DFT results

SnPbSi₆ [R3m, rhombohedral] | GFN1-xTB (tight binding) | C44 13.92 GPa | Poisson's ratio (Voigt–Reuss–Hill average) 0.368 | polycrystalline longitudinal sound velocity 3.910 km/s | transverse elastic wave velocity in the polycrystal 1.784 km/s | Debye temperature ΘD from the average sound velocity 205.8 K
α-cadmium diphosphide | r²SCAN+D3(BJ) | calculated minimum direct energy gap 1.953 eV; vs experiment: CdP2 (P43212): band gap 2.06 eV (single crystal, 300 K)
indium(III) phosphide [R3̄m, rhombohedral], at 12 gigapascals | GLLB-SC | CBM effective mass 0.24 m0; vs experiment: InP (F-43m) at ambient pressure: electron mass 0.0795 m_e
Ca₂TiPtO₆ [C2/m, monoclinic], +1% biaxial strain in (010), no Poisson relaxation | DFT-PBEsol | calculated minimum direct energy gap 1.119 eV